We ran GGA-PBEsol on Bi$_3$Co$_2$La$_9$Ni (space group P-3m1) and found that its volume per atom is 29.2 Å^3/atom.
When PoSc (P63/mmc) is measured, the volume is 26.50 Å³/atom (diffraction). We ran HSE on PoSc (space group P6$_3$/mmc) and found that its volume per atom is 27.7 Å^3/atom.
When Cd$_5$HgS$_5$Te (space group P3m1) (at 2 GPa) is calculated with SevenNet-0+D3(BJ) (machine-learned potential), the volume per atom is 25.9 Å^3/atom.
We ran r²SCAN on AgBr$_6$Cu (space group P312) and found that its volume per atom is 25.6 Å^3/atom.